## Ga6AlN6As in R3m, No. 160, at 2 GPa
TASK results
density of states within about 0.4 eV of the Fermi level: 0.120 states/eV per atom

## CuNCO in P2_1/m, No. 11
LDA results
remark: doubtful
hole mass (harmonic mean over directions): 1.494 m_e

## C4H20Cl6Ir2O6 in P-1, No. 2, (001)-plane biaxial strain: +0.8%
SevenNet-0+D3(BJ) (machine-learned potential) results
energy relative to the unstrained cell: 0.127 meV/atom
mean in-plane stress, positive in tension: 0.234 GPa

## Ti2NiLi5 in I4/mmm
PBEsol results
density of states within about 0.2 eV of the Fermi level: 0.733 states/eV per atom

## Na2CdSiSe4 in I-42m
vdW-DF-C09 results
computed smallest direct gap: 1.647 eV

## AgCuO2 in P2_1/c, No. 14, applied [100]–[010] shear of +3.6%
vdW-DF-cx results
energy relative to the unstrained cell: 1.733 meV/atom
shear stress: 1.382 GPa

## Fe3CoNi8 in C2/m, No. 12
PBEsol results
lattice constant a: 8.578 Å
lattice constant b: 4.911 Å
lattice constant c: 6.036 Å
density: 9.092 g/cm³
mean distance to the nearest neighbour: 2.450 Å
β of the conventional cell: 90.66 °

## ordered Hf1.5Ti0.5Fe in Amm2, No. 38
PBEsol+DMFT results
computed band gap: 0.00 eV

## inverse spinel MgFe2O4 in Imma, No. 74
PBEsol results
formation energy: -1.74 eV/atom
observed: MgFe2O4 (magnesioferrite, Fd-3m): formation enthalpy = -1440 kJ/mol (298 K)

## CdClI in C2/m
r2SCAN+D3(BJ) results
bulk modulus: 20 GPa

## CaSnBi2O8 in Immm, No. 71
MACE-MPA-0+D3(BJ) (machine-learned potential) results
volume: 14.3 Å³/atom

## GeCl3 in R-3, No. 148, at 3 GPa
HSE06+D3 results
volume: 25.7 Å³/atom

## YbPdAs in P-62m, at 4 GPa
TASK results
remark: doubtful: the pseudopotential, basis or grid may have caused an error
density of states within about 0.2 eV of the Fermi level: 0.453 states/eV per atom

## CBr4 in Fdd2, No. 43
GLLB-SC results
computed smallest direct gap: 4.389 eV

## SrMg4Ge3 in P4/mmm, No. 123
SCAN+rVV10 results
remark: doubtful: it includes the strain energy of another functional's geometry
formation energy: -0.44 eV/atom

## Chevrel-phase Mo3Te4
HSE06 results
volume: 25.8 Å³/atom
observed: volume = 24.94 Å³/atom (293 K, diffraction)